## ferroelectric Sn2P2S6
vdW-DF-cx results
computed VBM–CBM gap: 1.57 eV

## zircon-type TbVO4
rVV10 results
isotropic shear modulus: 49.0 GPa
aggregate Young's modulus: 131 GPa
aggregate Poisson's ratio: 0.338
elastic constant C11: 248 GPa
elastic constant C12: 47.0 GPa
elastic constant C13: 84.1 GPa
lab value: C11 240 GPa, C12 55 GPa

## MoPt2-type VPt2 (Immm)
r²SCAN0 results
remark: in its own antiferromagnetic order
magnetization M: 0.00 Bohr magnetons per atom

## rock-salt AgBr, geometry optimized at the r²SCAN+rVV10 level
DFT (r2SCAN) results
electronic contribution to the dielectric constant: 5.32
lab value: electronic permittivity 4.6

## Cs2HgSn3Se8 (P212121, #19)
DFT (PBE) results
cell length a: 8.173 Å
cell length b: 13.633 Å
unit cell dimension c: 18.989 Å
lab value: a = 7.92, b = 12.666, c = 18.538 Å (293 K, diffraction, on the paper's own axes)

## Ba6Al4(B6O13)(B6O14)(BO3)2 (P-1, #2)
DFT (PBEsol) results
cell length a: 7.021 Å
cell length b: 13.874 Å
unit cell dimension c: 14.671 Å
angle between the b and c axes: 86.43 °
unit cell parameter beta: 89.21 °
unit cell angle ∠(a, b): 83.70 °

## KYbSiS4 (P21, #4)
AM05 results
cell length a: 6.394 Å
cell length b: 6.502 Å
unit cell dimension c: 8.688 Å
unit cell parameter beta: 107.39 °
lab value: a = 6.316, b = 6.557, c = 8.571 Å (single crystal, 298 K, single-crystal X-ray diffraction, on the paper's own axes)

## B4C (Cm), on the r2SCAN structure
r²SCANh results
computed direct band gap: 4.12 eV
lab value: B4C (R-3m): band gap 2.09 eV (boron carbide, exact stoichiometry not stated; later revised value)

## orthorhombic SrHfO3 (Pnma, #62), r2SCAN-optimized structure
evGW0 results
computed direct band gap: 6.86 eV
lab value: SrHfO3 (Pnma): band gap 6.1 eV (film, spectroscopic ellipsometry)

## bytízite (Cu3SbSe3)
rev-vdW-DF2 results
cell length a: 7.935 Å
cell length b: 10.459 Å
unit cell dimension c: 6.963 Å
lab value: a = 7.987, b = 10.614, c = 6.837 Å (diffraction, on the paper's own axes)

## B2 HfCo (Pm-3m)
RPBE results
E_form: -0.38 eV per atom
lab value: formation enthalpy -95 kJ/mol, or -0.4923 eV/atom (experimental value quoted from Guo and Kleppa)

## chalcopyrite ZnGeAs2
hybrid DFT (HSE06) results
isotropic shear modulus: 43.4 GPa
aggregate Young's modulus: 107 GPa
aggregate Poisson's ratio: 0.239
elastic constant C11: 109 GPa
elastic constant C12: 47.6 GPa
elastic constant C13: 49.3 GPa

## grossular (Ca3Al2Si3O12)
vdW-DF2 results
elastic constant C33: 284 GPa
elastic constant C44: 94.0 GPa
elastic constant C66: 94.0 GPa
lab value: C44 104.6 GPa (grossular, garnet, single crystal, 298 K, 99 mol% grossular)

## Ba2GdInSe5 (Cmc21)
r²SCAN0 results
E_form: -2.03 eV per atom

## Ni2TiSn (Fm-3m, #225)
PET-OMATPES (a learned potential that was trained on r²SCAN), at its own relaxed structure and not DFT's results
volume: 14.0 Å3/atom
lab value: volume 14.11 Å³/atom (diffraction)

## NaNO2 (Imm2, #44)
revPBE+D3 results
remark: the highest of several in any direction
longitudinal-optical (LO) phonon frequency at the Brillouin zone center: 1319 cm^-1

## half-Heusler HfCoSb
PBE+D3 results
computed VBM–CBM gap: 1.15 eV

## Ca5(BO3)3F (Cm, #8)
hybrid DFT (HSE06) results
volume: 12.7 Å3/atom
lab value: volume 12.59 Å³/atom (diffraction)

## Pt (Fm-3m)
DFT-LDA results
cell length a: 3.894 Å
lab value: a = 3.915 Å (fcc, 291 K)

## Hg3AsS4Br (P63mc, #186)
HSE06, corrected for spin-orbit coupling results
computed direct band gap: 2.65 eV

## hcp Re
PBE+D3 results
elastic constant C33: 708 GPa
elastic constant C44: 165 GPa
elastic constant C66: 182 GPa
lab value: C33 683 GPa (single crystal), C44 163 GPa (hcp, single crystal), C66 171.4 GPa (hexagonal, single crystal, 298 K)

## rock-salt SrO (Fm-3m)
PET-OMat, harmonic, on a structure that the potential relaxed and DFT didn't results
remark: without LO-TO splitting
highest phonon wavenumber at q = 0 (without LO–TO splitting): 197 cm^-1
lab value: highest zone-centre phonon 224 cm⁻¹

## Ta4AlC3 (P63/mmc, #194)
HSEsol results
bulk modulus B0: 263 GPa
lab value: bulk modulus 260 GPa

## PbAlO(BO3) (Pnma)
revTPSS results
elastic constant C33: 148 GPa
elastic constant C44: 89.4 GPa
elastic constant C66: 56.7 GPa